{"formula": "barium gallium germanide BaGaGe", "sg": "P-6m2, #187", "xc": "r²SCAN", "formation energy per atom [eV per atom]": -0.64}
{"formula": "silver hexafluoroantimonate (AgSbF6)", "sg": "R-3, #148", "xc": "r²SCAN", "remark": "doubtful: it relaxed to a cell whose proportions differ from the given one's by over 8%", "formation energy per atom [eV per atom]": -2.22}
{"formula": "RbSbCl3F", "sg": "P1, #1", "xc": "AM05", "formation energy per atom [eV per atom]": -1.59}
{"formula": "tribarium tungstate (Ba3WO6)", "sg": "R-3, #148", "xc": "HSE06", "formation energy per atom [eV per atom]": -2.69}
{"formula": "Se2Br", "sg": "C2/m, #12", "xc": "HSE06+D3(BJ)", "formation energy per atom [eV per atom]": -0.11}
{"formula": "V2W2CN", "sg": "I-4m2", "xc": "PBEsol", "formation energy per atom [eV per atom]": -0.45}
{"formula": "Ge2SnS3Se3", "sg": "P3m1, #156", "xc": "r2SCAN+D3(BJ)", "formation energy per atom [eV per atom]": -0.33}
{"formula": "Ba2PdCu intermetallic", "sg": "Amm2, #38", "xc": "LDA", "formation energy per atom [eV per atom]": -0.25}
{"formula": "SrZnSbH", "sg": "P3m1, #156", "xc": "MACE-MPA-0 (machine-learned potential)", "formation energy per atom [eV per atom]": -0.64}
{"formula": "yttrium cobalt telluride Y2Co2Te", "sg": "P-6m2, #187", "xc": "r²SCAN", "remark": "doubtful", "formation energy per atom [eV per atom]": -0.76}
{"formula": "Hg3Ga3Sb2AsTe3", "sg": "Cm, #8", "xc": "optB88-vdW", "remark": "doubtful: it includes the strain energy of another functional's geometry", "formation energy per atom [eV per atom]": -0.18}
{"formula": "zinc mercury indium fluoride ZnHgIn2F10", "sg": "P-1, #2", "xc": "LDA", "remark": "doubtful: it includes the strain energy of another functional's geometry", "formation energy per atom [eV per atom]": -2.34}
{"formula": "strontium iridium cobalt boride SrIrCoB2", "sg": "I-4m2, #119", "xc": "RPA@r2SCAN", "formation energy per atom [eV per atom]": -0.38}
{"formula": "BaCa3Sn8", "sg": "R32", "xc": "r²SCAN", "formation energy per atom [eV per atom]": -0.38}
{"formula": "ordered Sr0.5Ca1.5Bi3", "sg": "C2, #5", "xc": "r²SCAN", "formation energy per atom [eV per atom]": -0.74}
{"formula": "SrTl2P2", "sg": "P63/mmc", "xc": "r²SCAN", "formation energy per atom [eV per atom]": -0.47}
{"formula": "rubidium lanthanum silver iodide Rb2LaAgI6", "sg": "P-3m1, #164", "xc": "PBEsol", "formation energy per atom [eV per atom]": -1.41}
{"formula": "cerium aluminum nitride Ce3AlN", "sg": "Pm-3m, #221", "xc": "HSE06", "remark": "doubtful", "formation energy per atom [eV per atom]": -1.31}
{"formula": "MgRuPdIn intermetallic", "sg": "F-43m, #216", "xc": "PET-OMat-S (machine-learned potential)", "formation energy per atom [eV per atom]": -0.30}
{"formula": "PdSnS3", "sg": "C2/m", "xc": "revTPSS", "remark": "doubtful: it includes the strain energy of another functional's geometry", "formation energy per atom [eV per atom]": -0.31}
{"formula": "barium zirconium tin oxide Ba4ZrSnO8", "sg": "Cmmm, #65", "xc": "SCAN+rVV10", "remark": "doubtful: it includes the strain energy of another functional's geometry", "formation energy per atom [eV per atom]": -3.13}
{"formula": "Rb2S", "sg": "P42/mnm", "expt.": "Rb2S (Fm-3m): formation enthalpy = -362 kJ/mol (298 K, thermochemical tables)", "xc": "PBEsol", "formation energy per atom [eV per atom]": -0.94}
{"formula": "tantalum aluminum boride Ta3AlB8", "sg": "P6/mmm, #191", "xc": "MS-B86bl", "formation energy per atom [eV per atom]": -0.48}
{"formula": "rhenium nitride Re3N", "sg": "P-6m2, #187", "xc": "r²SCAN", "formation energy per atom [eV per atom]": -0.10}